Computed values

Task: estimate the DFT-PBEsol result for rhombohedral KNbO3 (R3m) (at 2 GPa) (remark: doubtful).
Answer: harmonic mean of the directional hole effective masses 1.455 m₀

Task: estimate the DFT-PBE result for InB2N2P (P3m1).
Answer: computed lowest direct band-gap energy E<sub>dir</sub> 0.308 eV

Q: What does DFT-PBEsol give for zinc-blende BeS (F-43m) (+1.5% uniaxial strain along [111])?
A: The polycrystalline longitudinal elastic wave velocity v<sub>l</sub> is 8.711 km/s, the v<sub>t</sub> (polycrystal) is 5.236 km/s and the Debye temperature (elastic) is 710.6 K.

Task: estimate the MACE-MPA-0 (machine-learned potential) result for Hf1 N4 Ti2 Zr1 (P4/mmm, no. 123).
Answer: G<sub>VRH</sub> 130.3 GPa, aggregate Young's modulus Y (VRH) 334.8 GPa, elastic stiffness coefficient c<sub>11</sub> 433.9 GPa, elastic stiffness coefficient c<sub>12</sub> 206.7 GPa, elastic stiffness coefficient c<sub>13</sub> 140.9 GPa and elastic stiffness coefficient c<sub>33</sub> 489.4 GPa

Q: What does DFT (LDA) give for Al1 Ga1 N3 Sc1 (P3m1, no. 156)?
A: The V/N is 9.4 A^3/atom.

Q: What does r2SCAN+rVV10 give for ordered Mg<sub>0.5</sub>Zn<sub>0.5</sub>O (R3m, no. 160) (+1.5% biaxial strain in the (0001) plane)?
A: The computed lowest direct band-gap energy E<sub>dir</sub> is 2.109 eV.
In the lab, Mg0.5Zn0.5O (alloy, P63mc) shows a band gap of 4.5 eV (film).

Task: estimate the mBJ result for Al2 As1 In1 P2 (I-4m2, no. 119).
Answer: harmonic mean of the directional hole effective masses 0.332 m₀

Task: estimate the PBE0@PBE result for zinc-blende boron monophosphide.
Answer: computed band gap 2.59 eV
In the lab, it shows a band gap of 2.0 eV (300 K).

Q: What does DFT-PBE give for Ta (elemental tantalum) (Im-3m, no. 229) (+3% biaxial strain in the (001) plane)?
A: The V/N is 18.7 A^3/atom.
When unstrained Ta (Im-3m) is measured, the volume is 18.06 Å³/atom (diffraction).

Q: What does DFT-r2SCAN give for Al1 Ga2 N2 P1 (I-4m2, no. 119)?
A: The ΔE<sub>f</sub> is -0.73 eV per atom.

Q: What does PBE0@PBE give for cubic perovskite cesium calcium tribromide (Pm-3m, no. 221)?
A: The computed lowest direct band-gap energy E<sub>dir</sub> is 6.597 eV.

Q: What does GW (G0W0 from PBE) give for antifluorite sodium monosulfide (Fm-3m, no. 225) (at 1.5 GPa)?
A: The computed band gap is 4.43 eV.

Q: What does vdW-DF-cx give for TiMoN (I-4m2)?
A: The average DOS within approximately ±0.2 eV of the Fermi level is 0.550 states/eV per atom.

Task: estimate the DFT-PBEsol result for perovskite-type YRh3B (Pm-3m).
Answer: V/N 14.3 A^3/atom
Experiment gives it a volume of 14.44 Å³/atom (diffraction).

Task: estimate the DFT-PBEsol result for ordered Mg<sub>0.5</sub>Cd<sub>0.5</sub>Ag (Fm-3m, no. 225).
Answer: V/N 17.8 A^3/atom
Experiment gives it a volume of 18.29 Å³/atom (diffraction).

Task: estimate the PBEsol+D3 result for wurtzite zinc monosulfide (P6<sub>3</sub>mc, no. 186) (-1% biaxial strain in the (0001) plane).
Answer: computed lowest direct band-gap energy E<sub>dir</sub> 2.280 eV
In the lab, unstrained ZnS (2H, P63mc) shows a band gap of 3.89 eV.